Al2In2As2SbP (P1) (P1 site ordering, fraction of unlike pairs = 56%) was studied in HSE06@PBE, where its calculated electronic band gap equals 0.9 eV.
Within GGA-PBEsol, BNbC2 (P63mc) (remark: without LO-TO splitting) is found to have a highest optical phonon frequency at Γ of 846 cm^-1.
GaN (gallium(III) nitride) (P6_3/mmc) was studied in WC (remark: doubtful), where its hole eff. mass (directional harmonic avg.) equals 1.621 m_0. Experimentally, GaN (zincblende, wurtzite) has a hole mass of 0.6 m_e (300 K).
LiRhIn2 (Fm-3m) was studied in vdW-DF-cx, where its K_0 equals 94 GPa.
Within r2SCAN+rVV10, AlNbB4 (Pmmm) is found to have a density of states within about 0.2 eV of the Fermi energy of 0.205 states/eV per atom.
Within GGA-PBEsol, a 2D sheet of Sn5CuO6 (remark: doubtful) is found to have a work function φ of 4.8 eV.
GaAl3N4 (P1) (Cm order with 42% unlike pairs) was studied in SCAN, where its calculated electronic band gap equals 4.1 eV. When Al0.75Ga0.25N (alloy, wurtzite, P63mc) is measured, the band gap is 5.25 eV (film, 300 K, deep-UV photoluminescence).
ZnMg3O4 (Pm-3m) (uniaxial ε_[111] = -4.5%, ε_⊥ = 0) was studied in GGA-PBE (remark: doubtful), where its hole eff. mass (directional harmonic avg.) equals 0.943 m_0.
Within r²SCAN, IrTi5Hf2Si8 (Pm) (+3.6% (010) biaxial strain) is found to have a lattice parameter along the a axis of 6.693 Å, a lattice constant b of 3.624 Å, a cell length c of 10.40 Å, a theoretical density of 6.673 g/cc, an average nearest-neighbor distance of 2.514 Å and a shortest bond length from Si to its first coordination sphere of 2.386 Å.
Within RPBE, TaRu (P4/mmm) is found to have a volume of 16 Å^3/atom. In the lab, TaRu (P4/mmm) shows a volume of 15.79 Å³/atom (diffraction).
Within PBE+D3(BJ), ZnAl2SiO6 (P-3m1) (at 4.5 GPa) is found to have a hole eff. mass (directional harmonic avg.) of 1.368 m_0.
Nb2LiNaO6 (R3) was studied in GGA-PBEsol, where its lowest zone-center optical phonon frequency (negative if imaginary) equals 125.8 cm^-1, its average ε_∞ equals 5.365, its polarization-averaged long-wavelength refractive index equals 2.316 and its birefringence Δn (n_e − n_o) equals -0.058.
Within GGA-PBEsol, Li3Fe3Se4 (Cm) is found to have a net spin moment of 0.3 Bohr magnetons per atom.
Within GGA-PBE, LiNbO3-type magnesium metasilicate (-1.2% (0001) biaxial strain) is found to have a static k value of 13. When unstrained MgSiO3 (phase not stated) is measured, the static permittivity is 6 (ceramic, at 1 MHz).
LaIr3Ge2 (P6/mmm) (-1.5% uniaxial strain along [1-100]) was studied in MACE-MPA-0 (machine-learned potential) (remark: without LO-TO splitting), where its highest optical phonon frequency at Γ equals 232 cm^-1.
α-quartz silicon dioxide (P3_121) (+0.75% (0001) biaxial strain) was studied in GGA-PBEsol, where its lowest zone-center optical phonon frequency (negative if imaginary) equals 116.7 cm^-1.